Computed values

Compound	Space group	Case	experimental value	Method	Remark	Result
tetragonal WO3	P4/ncc	-	WO3 (P21/c): smallest direct gap = 3.5 eV (direct optical gap, photoelectrochemical)	HSE06@PBE	-	calculated minimum vertical band gap 2.637 eV
InGa₅P₃As₃	Pm	+3% uniaxial strain along [001]	-	MS2	-	calculated minimum vertical band gap 0.930 eV
HfZrGe₂O₈	Pmmm	-	-	MACE-MPA-0 (machine-learned potential)	-	lowest q = 0 optical phonon frequency ν_opt (minus sign if imaginary) 51.56 cm^-1
HfZr2Ni3Al3	Amm2	-	-	DFT-PBEsol	-	d_max from Al to its first coordination shell 2.990 Å
LuNi₂B₂Ge	I4/mmm	-	-	MACE-MPA-0 (machine-learned potential)	doubtful: it relaxed to a cell whose proportions differ from the given one's by over 8%; without LO-TO splitting	maximum zone-center phonon frequency (no LO-TO splitting) 517 cm^-1
In₅GaSb₆	Pm	-	-	PET-OMAD-S (machine-learned potential)	-	volume per atom 33.6 Å³/atom
hexagonal BaVSe₃	-	-	-	DFT-r2SCAN	-	density of states within about 0.2 eV of the Fermi energy 0.523 states/eV per atom; electron spin polarization in an energy window around E_F 83.70 %; maximum local spin moment 1.541 μB
Hf₄CN₃	Pmmm	+1.2% uniaxial strain along [001]	-	SevenNet-l3i5 (machine-learned potential)	-	strain energy 1.641 meV atom⁻¹; uniaxial normal stress (compression negative) 3.679 GPa
Fe₆GaSn	P4/mmm	at 5 GPa	-	DFT-PBE	-	density of states within about 0.2 eV of the Fermi energy 0.513 states/eV per atom; electron spin polarization in an energy window around E_F -62.97 %; maximum local spin moment 2.332 μB
In₃AlGaAs₅	Cm	+0.5% uniaxial strain along [010]	-	DFT-PBEsol	-	length of lattice vector a 21.70 Å; lattice parameter b 4.202 Å; unit-cell parameter c 5.904 Å; calculated density 5.228 g/cm3; mean NN distance 2.511 Å; shortest Al–X distance (X in the first shell) 2.453 Å
GST-124	-	isolated sheet, +0.75% biaxial strain in its plane	-	HSE06@PBE	doubtful	ionization potential (IP) 4.69 eV
YSc2AlN4	I-4m2	-	-	DFT-r2SCAN	-	volume per atom 11.7 Å³/atom
yttrium disilicide	P6/mmm	-	volume = 17.53 Å³/atom (diffraction)	rSCAN	-	volume per atom 19.0 Å³/atom
TaWN2	Imm2	+0.5% biaxial strain in the (001) plane	-	DFT-PBE	-	volume per atom 10.7 Å³/atom
SiGe5N8	Pm	-	-	rev-vdW-DF2	-	calculated band-gap energy 2.17 eV
Zn₅S₂SeTe₂	C222₁	-	-	DFT (LDA)	-	volume per atom 22.6 Å³/atom
HfSnO₄	Cmmm	-	-	DFT-PBE	-	heat of formation -2.59 eV/atom
NaNO3	R3m	on the lattice of AgNO3	-	HSE06@PBE	-	calculated minimum vertical band gap 4.719 eV
PtFeNi2	Pmmm	-	-	revPBE	not the ground state; doubtful: it includes the strain energy of another functional's geometry	heat of formation -0.02 eV/atom
Ni2Al5	R-3m	-0.8% biaxial strain in the (0001) plane	-	EAM (force field)	-	strain energy 1.223 meV atom⁻¹; average of the two in-plane principal stresses (tension taken as positive) -1.826 GPa
ZrTiO4	Pmmn	-	-	SevenNet-0 (machine-learned potential)	-	volume per atom 10.9 Å³/atom
ScBiFe₂O₆	R3	-	-	SevenNet-l3i5 (machine-learned potential)	without LO-TO splitting	maximum zone-center phonon frequency (no LO-TO splitting) 624 cm^-1
MgZnO2	Cm	-	-	rigid-ion Morse (force field)	-	ΔE relative to the P3m1 configuration -0.573 meV atom⁻¹
Cd₂HgSTe₂	P3m1	-	-	Stillinger-Weber (force field)	-	volume per atom 30.7 Å³/atom
WSSe	P-3m1	-	-	PBE+D3(BJ)	-	volume per atom 18.6 Å³/atom
antimony telluride iodide	P2₁/c	-	-	r2SCAN+D3(BJ)	-	⟨d⟩ from the Sb site to its 4 NNs 3.013 Å
AuInO₂	P6₃/mmc	+2.4% uniaxial strain along [11-20], other dimensions held	-	DFT-PBEsol	-	mean NN distance 2.078 Å; shortest O–X distance (X in the first shell) 2.042 Å; d_max from O to its first coordination shell 2.206 Å
HfNbO₄	Pmmn	-	-	MACE-MPA-0 (machine-learned potential)	-	volume per atom 11.1 Å³/atom
In2Te3	-	sheet, on the lattice of Sb2Te3	-	DFT-PBE	-	ionization potential (IP) 4.85 eV
zinc silicon diphosphide	R3m	-	ZnSiP2 (I-42d): formation enthalpy = -123.9 kJ/mol	PET-MAD-S 1.6 (machine-learned potential)	doubtful: it includes the strain energy of another functional's geometry	heat of formation -0.30 eV/atom
Mo₆FeSe₈	R3̄	-	-	DFT-PBEsol	-	total magnetic moment per atom 0.24 μB per atom
Zn4Te3S	Cm	+1% uniaxial strain along [010]	-	Stillinger-Weber (force field)	-	strain energy 0.647 meV atom⁻¹; uniaxial normal stress (compression negative) 0.784 GPa